Calculated properties

compound	space group	case	experiment	functional	remark	result
Ti-Ir-Rh compound Ti2IrRh	Cmcm	(001) surface, 4.3 Å film	-	HSE06 hybrid DFT	-	density of states within about 0.2 eV of the Fermi energy 0.576 states/eV per atom
A15 Nb3Al	Pm-3n	Pb substituting for Nb, 1 in 24	-	DFT-LDA	doubtful: it includes the strain energy of another functional's geometry	energy of substitution 0.60 eV
calcium silver arsenide (CaAgAs)	P-62m	-	-	MACE-MPA-0+D3(BJ) (machine-learned potential)	-	formation energy from the elements -0.82 eV/atom
Hf5CN4	C2/m	-	-	MGGAC	-	density of states within about 0.2 eV of the Fermi energy 0.262 states/eV per atom
Ir-Sn-Pb compound IrSn3Pb	Aem2	-	-	r2SCAN meta-GGA	-	density of states within about 0.4 eV of the Fermi energy 0.354 states/eV per atom; E_mix (ref. IrSn4 and IrPb4, both P4/nbm) 14.83 meV atom⁻¹
monoclinic CsSnCl3	P21/c	(001) surface, 23.0 Å film	CsSnCl3 (P21/c): optical gap = 3.33 eV (at room temperature, by UV-visible absorption spectroscopy, on a powder)	HSE06 hybrid DFT	-	calculated smallest valence-to-conduction band gap at the same k-point 3.430 eV
Mg-Pd-Cu compound Mg4Pd5Cu	P4/mmm	platinum substituting for palladium (next to 4 Cu, 4 Mg and 6 Pd), 1 in 20	-	r2SCAN meta-GGA	-	lattice parameter a 3.165 Å; c-axis lattice parameter 15.10 Å; average distance from the dopant site to its 14 nearest neighbors 2.839 Å; per-atom volume change ΔV/V0 -0.011 %
aluminate sodalite Cd4Al6O12S	-	neutral cadmium-on-aluminum antisite defect, 46-atom cell	-	MS1	-	cell spin magnetic moment 0.999 μB; largest local spin magnetic moment μ_spin 0.157 μB
MnIr3	I4/mmm	neutral Mn vacancy, 32-atom cell, Mn-rich	-	DFT (PBEsol)	-	E_f 2.49 eV
Cl1 Re3 S11 Ta3	P1	middle pair	-	HSE12s	-	density of states within about 0.4 eV of the Fermi energy 0.157 states/eV per atom
Hf2 N2 Sn1 Ti1 Zn2	Amm2	-	-	PET-OMAD-S (machine-learned potential)	doubtful: the cell and its end members may not have kept one structure	E_mix (ref. HfTiZnN and HfSnZnN, both Cmcm) 247.1 meV atom⁻¹
Nb-W-Mn compound Nb5WMn4	P4/mmm	(101) surface, 12.0 Å film	-	r2SCAN meta-GGA	-	magnetic moment per atom 0.37 μ_B/atom
CoNiB	Fdd2	(010) surface, 4.6 Å film	-	DFT (PBEsol)	-	density of states within about 0.2 eV of the Fermi energy 0.917 states/eV per atom; spin polarisation of the electronic states near the Fermi level -45.97 %; largest local spin magnetic moment μ_spin 0.712 μB
In2Ga2Al2PN5	C2	-	-	r2SCAN meta-GGA	-	E_mix (ref. InGaAlN3 and InGaAlP3, both Pmm2) 114.8 meV atom⁻¹
Nb2AlC MAX phase	P63/mmc	ruthenium substituting for aluminum, 1 in 8	-	r2SCAN meta-GGA	doubtful	energy of substitution 1.58 eV
orthorhombic AgGaS2	-	antimony substituting for sulfur (site 2 of 2), 1 in 16	-	OFR2	-	cell spin magnetic moment 1 μB; largest local spin magnetic moment μ_spin 0.232 μB
N1 Nb3 Si1	Cmcm	-	-	r2SCAN meta-GGA	-	density of states within about 0.2 eV of the Fermi energy 0.394 states/eV per atom
La2InGe	Amm2	(010) surface, 13.9 Å film	-	DFT-LDA	doubtful: it includes the strain energy of another functional's geometry	surface energy 1.16 J m⁻²
Br1 I1 S2 Sc2	Pmm2	-	-	HSEsol	-	calculated band gap Eg 2.74 eV
lanthanum platinum arsenide (La2PtAs2)	P63/mmc	(10-10) surface, 3.8 Å film	-	r2SCAN+D3(BJ)-ATM+SOC	doubtful: it includes the strain energy of another functional's geometry	surface energy 1.31 J m⁻²
manganese nickel sulfide (Mn5NiS8)	I-4m2	iron substituting for manganese (4-fold site), 1 in 10	-	PBEsol+DMFT	-	largest persistent d-electron local moment in the paramagnet 3.625 μB; largest unscreened (instantaneous) d-shell local moment 3.794 μB
platinum palladium germanide (Pt4Pd5Ge4)	I4/m	(101) surface, 11.1 Å film	-	r2SCAN meta-GGA	-	nearest-neighbor distance averaged over all atoms 2.448 Å; geometric slab thickness excluding atomic radii 9.705 Å; minimum atomic pair distance r_min 2.373 Å
Cd3 S1 Te2	P3m1	(11-20) surface, 6.6 Å film	-	HSE06 hybrid DFT	-	surface energy 0.25 J m⁻²
ordered Hf0.75Zr0.25C	Pm-3m	neutral zirconium vacancy, 32-atom cell, from the pure elements	-	PET-MAD-S 1.6 (machine-learned potential)	doubtful: the cell's symmetry or starting geometry may have kept it from a lower structure	E_f 8.99 eV